Simulation summary

compound & symmetry & case & theory & remark & result & expt. \\
\hline
trigonal Cd2PbSe2Te & No. 156 & on the lattice of Cd2HgSe2Te & HSE & - & onset energy of strong light absorption (abs. coeff. 10/μm) 2.264 eV; reflectance R at λ = 589 nm 27.68 %; RI at 589 nm 3.170; k at 589 nm 0.378; RI at 193 nm 1.464; k at 193 nm 1.827 & - \\
orthorhombic RuAgPtNiAl4 & No. 47 & - & DFT-LDA & - & electronic DOS in a window of about ±0.2 eV centered on the Fermi energy 0.288 states/eV per atom & - \\
ZrMnZn3Hg & R3m & +2.4% uniaxial strain along [0001] & GGA-PBEsol & - & net spin moment 0.22 μB per atom & - \\
rhombohedral AuAgNi2In & No. 160 & - & r²SCAN & - & volume 15.7 Å^3/atom & - \\
TaW3S7Te & P3m1 & - & r2SCAN+D3(BJ) & - & electronic DOS in a window of about ±0.4 eV centered on the Fermi energy 0.201 states/eV per atom & - \\
tetragonal FeNi4Zn3 & No. 123 & +1% biaxial strain in the (001) plane & GGA-PBEsol & - & volume 11.4 Å^3/atom & - \\
K5PtAuO2 & P4/mmm & - & sX-LDA & - & calculated direct band gap 0.790 eV & - \\
orthorhombic Rb2Pt3S4 & No. 69 & -2% biaxial strain in the (001) plane & DFT-LDA & - & volume 22.8 Å^3/atom & unstrained Rb2Pt3S4 (Fmmm): volume 25.59 Å³/atom (diffraction) \\
SrRuO3 & I4/mcm & -1.2% biaxial strain in the (100) plane & GGA-PBEsol & - & net spin moment 0.30 μB per atom & unstrained SrRuO3 (orthorhombic): saturation moment per atom 0.28 μB (low temperature) \\
hexagonal Kr & No. 194 & - & DD-RSH-CAM & - & calculated direct band gap 12.58 eV & Kr (Fm-3m): band gap 11.59 eV \\
tetragonal Ta3B2 & No. 127 & - & PET-OMat-S (machine-learned potential) & - & ΔH_f -0.67 eV per atom & - \\
monoclinic Co3PdNi4 & No. 12 & - & r²SCAN & - & net spin moment 1.09 μB per atom & - \\
tetragonal RbCo2Se2 & No. 139 & - & PBEsol+SOC & - & electronic DOS in a window of about ±0.2 eV centered on the Fermi energy 0.819 states/eV per atom; maximum spin magnetic moment on a single atom 0.779 μB; magnitude of the largest atomic orbital magnetic moment 0.018 μB & ordered moment 0.59 μB (single crystal, for Co, SQUID-VSM magnetisation) \\
orthorhombic Fe2Au5Si & No. 55 & - & GGA-PBEsol & not the ground state & bulk modulus B_0 159 GPa & - \\
trigonal SnW3Se5Te3 & No. 156 & - & rVV10 & - & calculated E_gap 0.00 eV & - \\
monoclinic BaCF & No. 12 & - & r²SCAN & - & ΔH_f -2.19 eV per atom & - \\